Computed values

When ClCsO₃ (space group Pmn2₁) (+4.5% biaxial strain in the (100) plane) is calculated with LDA, the V/N is 17.8 Å³/atom. In the lab, unstrained ClCsO3 (R3m) shows a volume of 19.67 Å³/atom (298 K, diffraction). We ran GGA-PBEsol on C₂GePb₃ (space group Cm) and found that its V/N is 22.1 Å³/atom. We ran GGA-PBEsol on manganese monoselenide (space group R3̄m) and found that its V/N is 18.6 Å³/atom. Experiment gives MnSe (P63mc) a volume of 24.70 Å³/atom (diffraction). We ran GGA-PBEsol on rhombohedral elemental bismuth and found that its V/N is 34.4 Å³/atom. When it is measured, the volume is 35.38 Å³/atom (diffraction). When zinc-blende CuCl (space group F-43m) (-2% uniaxial strain along [001]) is calculated with PBE+D4, the V/N is 19.4 Å³/atom. In the lab, unstrained CuCl (F-43m) shows a volume of 19.90 Å³/atom (diffraction). When lead metastannate (space group Pm3̄m) (at 20 GPa) is calculated with CHGNet 0.3.0 (machine-learned potential), the V/N is 12.7 Å³/atom. Measurements on PbSnO3 (Fd-3m) at ambient pressure find a volume of 15.39 Å³/atom (diffraction). When BaFSbZn (space group P4/nmm) is calculated with GGA-PBE, the V/N is 24.7 Å³/atom. Experimentally, BaFSbZn (P4/nmm) has a volume of 24.08 Å³/atom (293 K, diffraction). When fluorite zirconium(IV) oxide (at 2.5 GPa) is calculated with GGA-PBE, the V/N is 11.1 Å³/atom. As measured, ZrO2 (Fm-3m) at ambient pressure has a volume of 11.34 Å³/atom (diffraction). We ran Tersoff (force field) on GeSi₄ (space group Cm) and found that its V/N is 20.5 Å³/atom. When Y2FeGe4O12 (space group P-1) is calculated with PBE+U, the V/N is 13.9 Å³/atom. When KMgN₂Sc (space group P4̄m2) (+1.6% uniaxial strain along [001]) is calculated with PET-OMAD-S+D3(BJ) (machine-learned potential), the V/N is 18.3 Å³/atom. We ran GGA-PBEsol on CaLiP (space group P6̄2m) (+2% biaxial strain in the (0001) plane) and found that its V/N is 19.5 Å³/atom.